Calculated properties

At the PET-OMat-S+D3(BJ) (machine-learned potential) level, Ag2ZnO4 (I4_1/a) shows an average volume per atom of 11.6 Å^3/atom.

At the HSE06 level, Ga3Al2N2P3 (R3m) shows an average volume per atom of 16.6 Å^3/atom.

According to HSE06+D3(BJ), SeAt (P-1) has an average volume per atom of 38.7 Å^3/atom.

According to rigid-ion Morse (force field), MgZn2O3 (I4/mmm) has an average volume per atom of 9.2 Å^3/atom.

At the ωB97X level, Rb2KIrF6 (Fm-3m) shows an average volume per atom of 18.2 Å^3/atom.

At the LDA level, LaBiAl2O6 (Imm2) (-3% uniaxial deformation along [100]) shows an average volume per atom of 10.4 Å^3/atom.

According to MACE-MPA-0 (machine-learned potential), RbHgBiBr3Cl3 (P1) has an average volume per atom of 39.2 Å^3/atom.

At the LDA level, AgNCO (P21/m) shows an average volume per atom of 13.5 Å^3/atom. Experiment gives AgNCO (P21/m) a volume of 14.89 Å³/atom (diffraction).

According to r2SCAN, AgZnGe (F-43m) has an average volume per atom of 18.8 Å^3/atom.

According to r2SCAN, MgPbBeSnTe4 (P2/m) has an average volume per atom of 28.0 Å^3/atom.

According to MACE-MPA-0 (machine-learned potential), Sr3CaS3O (P4/mmm) has an average volume per atom of 24.7 Å^3/atom.

According to r²SCAN+D3(BJ), W4C3 (I4/mmm) has an average volume per atom of 11.2 Å^3/atom.

According to PET-MAD-S 1.6 (machine-learned potential), PbSn5Te6 (C2/m) has an average volume per atom of 33.0 Å^3/atom.

According to PET-OMat-S (machine-learned potential), Na3MnH6 (R-3) has an average volume per atom of 10.9 Å^3/atom.

According to PET-OMAD-S+D3(BJ) (machine-learned potential), Rh2As2SeS (P21) has an average volume per atom of 16.1 Å^3/atom.

According to BEEF-vdW, LuCoC (P4_2/mmc) has an average volume per atom of 14.4 Å^3/atom.

According to r2SCAN, LaScPS (R3m) has an average volume per atom of 22.3 Å^3/atom.

At the r²SCAN+D3(BJ) level, TiZrS2Se2 (P-3m1) (pressure: 6 GPa) shows an average volume per atom of 19.9 Å^3/atom.

According to HSE06, HfZr2SiO8 (I-42m) has an average volume per atom of 10.6 Å^3/atom.

At the r2SCAN level, Ca2PdH4 (I4/mmm) shows an average volume per atom of 12.4 Å^3/atom.

At the vdW-DF-cx level, CaPdAl6 (P4/mmm) shows an average volume per atom of 19.2 Å^3/atom.

According to PBEsol, SrLa (P-6m2) has an average volume per atom of 41.3 Å^3/atom.

At the PBEsol level, Na2GaI3 (Immm) shows an average volume per atom of 33.2 Å^3/atom.

At the PET-OMAD-S (machine-learned potential) level, niobium monoxide (NbO) (Pm-3m) (pressure: 2.5 GPa) shows an average volume per atom of 12.2 Å^3/atom. In experiments on NbO (Pm-3m) at ambient pressure, the volume is 12.44 Å³/atom (diffraction).